DFT results

Li13Sn5 (space group P-3m1) was studied in r2SCAN meta-GGA, where its lattice constant a equals 4.685 Å and its lattice constant c equals 17.054 Å. Experimentally, it has a = 4.7, c = 17.12 Å (diffraction).

Within r2SCAN meta-GGA, rock-salt ZrN (space group Fm-3m) is found to have a lattice constant a of 4.5859 Å. When it is measured, a = 4.61 Å (rock salt).

layered hexagonal GaN alloyed with Y (25% of the cation sublattice), flat layers imposed (stress-free, Ga36Y12N48 SQS supercell, one configuration) was studied in DFT-LDA (remark: not checked against measurements), where its lattice constant a equals 3.455 Å and its lattice constant c equals 4.695 Å.

Within HSE06 hybrid DFT, cation–anion codoped Pca2₁ Hf0.5Zr0.5O2 (Ga on 6.25% of cation sites, F on 3.12% of anion sites) (stress-free, Hf15Zr15Ga2O62F2 SQS supercell, one configuration) (remark: not checked against measurements) is found to have a lattice constant a of 5.276 Å, a lattice constant b of 5.035 Å and a lattice constant c of 5.064 Å.